First-principles data

Calculations on HgAsSb (space group P3m1) (+1% (0001) biaxial strain) with mBEEF yield an avg. in-plane stress (+ = tension) of 0.249 GPa.

Calculations on ScPt5Sb (space group P4/mmm) (under an applied pressure of 3 GPa) with r2SCAN+D3(BJ) yield a computed band gap of 0.00 eV.

With HSE06 hybrid DFT, we obtain for BaSi4O9 (space group C2) an atomic volume of 11.3 Å³/atom.

Calculations on NaCaLuH6 (space group P-6) (+0.8% (11-20) biaxial strain) with PBEsol+D3(BJ) yield a computed band gap of 2.91 eV.

With PET-OMat-S (machine-learned potential), we obtain for In2MoWN6 (space group R3) an incompressibility of 155 GPa.

With r2SCAN meta-GGA, we obtain for LiScSn2O6 (space group R3) an atomic volume of 11.5 Å³/atom.

Calculations on Rb4F3Br (space group Pmmm) with vdW-DF-cx yield a formation enthalpy of -2.67 eV atom⁻¹.

With r2SCAN meta-GGA, we obtain for TiTa5Al2 (space group P-4m2) (at the lattice parameters of TiMo5Al2) an average nearest-neighbor distance ⟨d_NN⟩ of 2.547 angstrom and a mean bond length between the Ta site and its 14 nearest neighbours of 2.881 angstrom.

With vdW-DF2, we obtain for Ta5Nb3Mn4In4 (space group I4mm) (under an applied pressure of 7.5 GPa) a reflectivity at 589 nm of 60.59 %, an index of refraction at 589 nm of 4.271, an optical extinction coefficient at a wavelength of 589 nm of 3.946, an index of refraction at 193 nm of 0.966 and an optical extinction coefficient at a wavelength of 193 nm of 2.789.

With vdW-DF-cx, we obtain for Ti3C2Si MAX phase (shear strain of +2.25% between the [11-20] and [0001] directions) a density of states N(E) averaged over approximately E_F ± 0.4 eV of 0.312 states/eV per atom.

With DFT (PBEsol), we obtain for In2PbMgCl6 (space group R-3) an atomic volume of 28.0 Å³/atom.

With PET-OMat-S (machine-learned potential), we obtain for ordered CdS0.25Se0.75 (space group P3m1) an elastic constant C44 of 13.88 GPa, a VRH Poisson's ratio of 0.350, an aggregate compressional wave velocity V_P of 3.620 km s⁻¹, a shear sound speed (polycrystalline) of 1.740 km s⁻¹ and a Debye temperature from elastic constants of 189.7 K.

Calculations on Mg2Pt9Ru (space group P4/mmm) with PET-OMat-S (machine-learned potential) yield an elastic constant C44 of 96.51 GPa, a VRH Poisson's ratio of 0.323, an aggregate compressional wave velocity V_P of 4.195 km s⁻¹, a shear sound speed (polycrystalline) of 2.143 km s⁻¹ and a Debye temperature from elastic constants of 287.4 K.

As measured, La3Rh4Ge4 (Immm) has a = 4.175, b = 4.241, c = 25.234 Å (X-ray diffraction, on the paper's own axes). As measured, unstrained La3Rh4Ge4 (U3Ni4Si4 type, Immm) has a density of 8.32 g/cm³. Calculations on La3Rh4Ge4 (space group Immm) (+3% biaxial strain in the (001) plane) with r2SCAN meta-GGA yield a lattice parameter along the a axis of 4.318 angstrom, a b-axis lattice constant of 4.373 angstrom, a cell parameter along the c axis of 24.63 angstrom, a crystal density of 7.991 g/cm3, an average nearest-neighbor distance ⟨d_NN⟩ of 2.673 angstrom and a shortest Ge–neighbor distance in the first coordination shell of 2.449 angstrom.

Calculations on IrCo2PdGa4 (space group C2) with DFT (PBEsol) yield a formation enthalpy of -0.36 eV atom⁻¹.

Calculations on BaPdCl6 (space group R-3m) with HLE17 (remark: doubtful) yield an average electron effective mass of 0.53 mₑ.

With r2SCAN+D3(BJ), we obtain for InGaAlTe3 (space group Cm) (+1.6% (001) biaxial strain) an atomic volume of 33.5 Å³/atom.

With WC, we obtain for Mg3Zn3S5Se (space group P1) a computed direct band gap of 2.656 eV.

With DFT (PBEsol), we obtain for PdCu15 (space group P-6m2) (remark: without LO-TO splitting) a highest phonon wavenumber at q = 0 (without LO–TO splitting) of 278 cm⁻¹.

Calculations on BaGdO6I (space group P312) with DFT (PBEsol) yield an atomic volume of 16.8 Å³/atom.

Experimentally, CuInSe2 (I-42d) has a shear modulus of 21.81 GPa (polycrystal, 295 K, from pulse-echo speeds of sound), a Poisson's ratio of 0.35 (polycrystal, 295 K, from pulse-echo speeds of sound) and a longitudinal speed of sound of 4.143 km/s (polycrystal, 295 K, ultrasonic pulse-echo). Experimentally, CuInSe2 (chalcopyrite, I-42d) has a Young's modulus of 68.8 GPa (ultrasound). With DFT (PBEsol), we obtain for CuInSe2 (space group Ima2) (Ima2 order) a G_VRH of 21.38 GPa, an E_Hill of 57.47 GPa, a highest phonon frequency at q = 0 for the cell used in the calculation of 223.1 cm⁻¹, an energy relative to the P-4m2 ordering of 24.89 meV atom⁻¹, a VRH Poisson's ratio of 0.344 and an aggregate compressional wave velocity V_P of 3.932 km s⁻¹.

With DFT (PBEsol), we obtain for Ag3NO3Se (space group R3c) (under uniaxial strain of +0.5% in the [1-100] direction) an average electron effective mass of 0.53 mₑ.

With r2SCAN meta-GGA, we obtain for Ni3B2 (space group Immm) (+1% uniaxial strain along [001]) a longest Ni–neighbour distance in the first coordination sphere of 2.767 angstrom and an avg. transverse strain ε_T of -0.282 %.

With r2SCAN meta-GGA, we obtain for MnFe3Pd3Ni (space group Pmm2) (under an applied pressure of 2 GPa) a density of states N(E) averaged over approximately E_F ± 0.2 eV of 0.596 states/eV per atom, a spin polarization P close to the Fermi level of -55.51 % and a maximum atom-resolved spin moment of 3.874 Bohr magnetons.